1. CuNiF6 (R-3): DFT-HSE06 computed band gap 1.39 eV
2. LiSO3F (C2/m): DD-RSH-CAM computed band gap 11.80 eV
3. LiCoSiO4 (Imma): DFT-r2SCAN formation energy -2.28 eV/atom
4. MnScO3 (Pnma): a test of r2SCAN+U's magnetic order (no splitting calculated) mean altermagnetic splitting in HSE06 0.000 eV
5. SrBC2Cl (Ama2): DFT-HSE06 computed least direct gap 0.67 eV
6. AgAl3Te5 (P1): DFT-HSE06 volume 31.4 Å³/atom
7. Cs3Bi2Cl9 (R3m): r2SCAN+rVV10 computed band gap 3.56 eV; vs expt.: Cs3Bi2Cl9 (Pnma): optical gap 3.28 eV (the energy of the exciton peak, at room temperature, by spectroscopic ellipsometry, on a single crystal)
8. (N2)(S8)2(AsNS2Cl2)(S2Cl2) (P1): r2SCAN+D4 density 1.94 g/cm³, energy above competing phases 102 meV/atom
9. Rb2LiGaF6 (Fm-3m): DFT-PBE volume 14.5 Å³/atom; vs expt.: Rb2LiGaF6 (R-3m): volume 14.17 Å³/atom (diffraction)
10. EuB3C3 (Pm-3n): DFT-PBE density 6.40 g/cm³, energy above competing phases 322 meV/atom, cohesive energy 6.33 eV/atom, states at Fermi level 0.86 per eV per atom
11. Ba4Co2Sc2O11 (Cm): r2SCAN+U volume 15.1 Å³/atom
12. CsLiMoP2 (I-4m2): DFT-HSE06 largest atomic moment 1.09 μB, magnetisation 0.14 T, lead of parallel spins over the best other order 8 meV per magnetic atom
13. Li2Cr2Si2O11 (R3): DFT-HSE06 computed least direct gap 4.14 eV
14. LiMnCrF6 (P-31c): DFT-r2SCAN volume 11.1 Å³/atom
15. ScRh4Al3 (Im-3m): DFT-r2SCAN net magnetic moment 0.00 μB/atom
16. PuFe2Si2 (C2/m): DFT-r2SCAN largest atomic moment 4.78 μB, magnetisation 0.00 T, size of the spin polarisation at Fermi level 0.0 %, lead of parallel spins over the best other order -8 meV per magnetic atom
17. Sb7AsO12 (R3m): DFT-r2SCAN computed band gap 3.60 eV
18. WCl3 (Pm-3m): r2SCAN+U+rVV10 net magnetic moment 0.00 μB/atom
19. Ta2CCl2 (P63/mmc): r2SCAN+rVV10 net magnetic moment 0.00 μB/atom
20. H4P2O3Cl2 (P1): r2SCAN+D3 formation energy -1.04 eV/atom
21. Ba2CrO4 (Cmce): r2SCAN+U volume 14.8 Å³/atom; vs expt.: Ba2CrO4 (Pna21): volume 16.76 Å³/atom (diffraction)
22. CsKFe4O7 (P63mc): DFT-HSE06 formation energy -1.72 eV/atom
23. SrBe2Si2 (I4/mmm): DFT-PBE density 3.31 g/cm³, energy above competing phases 34 meV/atom, cohesive energy 3.82 eV/atom, states at Fermi level 0.20 per eV per atom
24. Mn5B16 (P2/m): DFT-r2SCAN formation energy -0.23 eV/atom
25. SrTiGeO5 (C2/c): DFT-PBE density 4.54 g/cm³, energy above competing phases -13 meV/atom, cohesive energy 5.88 eV/atom
26. CuAlS2 (Pna21): DFT-r2SCAN formation energy -0.96 eV/atom
27. ScV4C4 (I4/m): DFT-PBEsol formation energy -0.64 eV/atom
28. Ti2WAl (Fm-3m): DFT-r2SCAN net magnetic moment 0.00 μB/atom
29. LaI2 (P21/m): r2SCAN+rVV10 net magnetic moment 0.00 μB/atom
30. HfFe2Si2 (I4/mmm): DFT-r2SCAN shear modulus 78 GPa, Young's modulus 203 GPa
31. RbPt2In2 (I4/mmm), ISPIN = 1: DFT-r2SCAN bulk modulus 72 GPa
32. NiPdAs (P-62m): DFT-r2SCAN bulk modulus 166 GPa